## orthorhombic GeS (space group Pnma), sheet, 4 layers
LDA results
conduction band minimum below the vacuum level: 3.9 eV
measured: GeS (Pnma): electron affinity 4.11 eV (photoemission ionisation energy minus band gap)

## WRu3CoSi5 (space group P4mm, tetragonal), Mn substituting for Ru (next to 1 Co, 4 Ru, 8 Si and 1 W), 1 in 12
r²SCAN+SOC results
electronic density of states near the Fermi level (within about 0.4 eV): 0.444 states/eV per atom

## Ba2MgAg3Sn4 (space group P-4m2, tetragonal), neutral Mg-on-Ag antisite (5-fold site), 30-atom cell
r²SCAN results
electronic density of states near the Fermi level (within about 0.4 eV): 0.402 states/eV per atom

## In8Te3Se3S2 (space group Pm), Zn substituting for In (site 7 of 8), 1 in 16
r²SCAN+D4 results
energy of substitution: 0.7 eV

## MgNi6As2P2 (space group Amm2)
GGA-PBEsol results
electronic density of states near the Fermi level (within about 0.4 eV): 0.550 states/eV per atom
mixing energy relative to MgNi6As4 and MgNi6P4 in the P-6m2 structure: -8.917 meV per atom

## Ti2NiZn5 (space group I4/mmm, tetragonal)
GGA-PBEsol results
incompressibility: 127 GPa

## VCr(111) (space group Fd-3m, cubic), 10.0 Å film
r²SCAN results
average nearest-neighbor distance: 2.367 Å
geometric slab thickness excluding atomic radii: 8.552 Å
shortest interatomic distance d_min: 2.181 Å

## Ti2GeO6 (space group P42/mnm), (001) surface, 4.4 Å film
HISS results
ionization potential: 6.6 eV

## Ca2MgNi4Sb3 (space group P-4m2, tetragonal), In substituting for Mg, 1 in 4
r²SCAN results
electronic density of states near the Fermi level (within about 0.4 eV): 0.548 states/eV per atom

## LiLa2AuO2Te2 (space group P-4m2, tetragonal), F substituting for O (site 2 of 2), 1 in 8
r²SCAN results
a-axis lattice constant: 4.219 Å
unit-cell edge length c: 9.810 Å
average distance from the dopant site to its 4 nearest neighbors: 2.527 Å
relative variation of the volume per atom: 0.247 %

## BaMg2Bi2(101) (space group I4/mmm, tetragonal), 17.6 Å film
revTPSS results
ionization potential: 4.3 eV

## Te2As2Se (space group R-3m, rhombohedral)
LAK results
remark: doubtful
hole effective mass (harmonic mean over directions): 0.245 m_e

## Pd6Au5In (space group Immm), (001) surface, 6.2 Å film
HSE results
remark: doubtful
electronic density of states near the Fermi level (within about 0.2 eV): 0.184 states/eV per atom

## Nb4Co5Ni3 (space group Pm, monoclinic)
PET-OMat-S (machine-learned potential) results
incompressibility: 193 GPa

## ScMn6Sn6 (space group P6/mmm, hexagonal), In substituting for Sn (site 3 of 3), 1 in 18
GGA-PBEsol results
remark: doubtful: the average over energy may be far from the value at the Fermi level itself, and can even change the other way
electronic density of states near the Fermi level (within about 0.4 eV): 0.618 states/eV per atom
spin polarization P close to the Fermi level: -8.70 %

## TaNb2W2Si10(010) (space group Fmmm, orthorhombic), 8.0 Å film
vdW-DF2 results
remark: doubtful: it includes the strain energy of another functional's geometry
surface formation energy: 1.6 J/m^2

## La2Zn3Ge (space group Pmm2, orthorhombic), Hg substituting for Zn (next to 2 Ge and 1 Zn), 1 in 12
GGA-PBEsol results
electronic density of states near the Fermi level (within about 0.4 eV): 0.820 states/eV per atom

## Rh4NiZn(010) (space group C2/m, monoclinic), 15.7 Å film
HSE results
theoretical electronic band gap: 0.0 eV

## MgHgZn2Te4 (space group I-4, tetragonal), Sb substituting for Hg, 1 in 4
HSE results
theoretical max. energy gap near E_F: 0.641 eV
theoretical gap between the highest occupied and lowest unoccupied levels: 0.000 eV

## fergusonite LaNbO4(110), 4.9 Å film
r²SCAN results
conduction band minimum below the vacuum level: 2.3 eV

## monoclinic MgWO4
HSE results
a-axis lattice constant: 4.689 Å
lattice parameter b: 5.683 Å
unit-cell edge length c: 4.928 Å
ρ: 6.883 g cm⁻³
average nearest-neighbor distance: 1.872 Å
average distance from W to its 6 nearest neighbors: 1.939 Å
measured: a = 4.689, b = 5.675, c = 4.928 Å (wolframite, powder x-ray diffraction, on the paper's own axes), density 6.8 g/cm³ (monoclinic)

## Ti3Pd7 (space group C2/m, monoclinic)
r²SCAN results
a-axis lattice constant: 14.16 Å
lattice parameter b: 3.919 Å
unit-cell edge length c: 5.512 Å
ρ: 9.888 g cm⁻³
average nearest-neighbor distance: 2.690 Å
conventional unit cell angle β: 102.6 deg

## MnCoPd2Ni6 (space group C2, monoclinic)
r²SCAN results
electronic density of states near the Fermi level (within about 0.4 eV): 0.873 states/eV per atom
spin polarization P close to the Fermi level: -66.51 %
max. atomic spin moment m_s: 3.692 μB

## LaZnRhGe2 (space group I-4m2, tetragonal)
BEEF-vdW results
remark: doubtful: it includes the strain energy of another functional's geometry
E_form: -0.6 eV/atom

## open-framework Si (Si24) (space group Cmcm), Mg substituting for Si (site 3 of 3), 1 in 60
GGA-PBEsol results
theoretical gap between the highest occupied and lowest unoccupied levels: 0.000 eV

## In6GaP3As4 (space group R3m, rhombohedral), Te substituting for As (site 4 of 4), 1 in 16
r²SCAN+rVV10 results
remark: doubtful: it includes the strain energy of another functional's geometry
energy of substitution: 0.6 eV

## Sr2ScSbO6 (space group C2/m), Bi substituting for Sb, 1 in 4
HISS+SOC results
theoretical max. energy gap near E_F: 5.399 eV
theoretical gap between the highest occupied and lowest unoccupied levels: 5.399 eV

## Ni2SnSb(11-20) (space group P-6m2, hexagonal), 9.8 Å film
MACE-MPA-0 (machine-learned potential) results
surface formation energy: 1.0 J/m^2

## BaRu2Ge2(100) (space group Fddd, orthorhombic), 7.9 Å film
GGA-PBEsol results
E_vac − E_F: 3.8 eV

## Ag2TeS2Se (space group Cmc21), As substituting for Se, 1 in 4
HSE results
theoretical max. energy gap near E_F: 1.248 eV
theoretical gap between the highest occupied and lowest unoccupied levels: 0.000 eV

## Cd5STe4 (space group Imm2, orthorhombic)
HSE results
average volume per atom: 33 Å3/atom

## K2PuCl6(110) (space group C2/m, monoclinic), 5.9 Å film
BEEF-vdW results
remark: doubtful: it includes the strain energy of another functional's geometry
surface formation energy: 0.1 J/m^2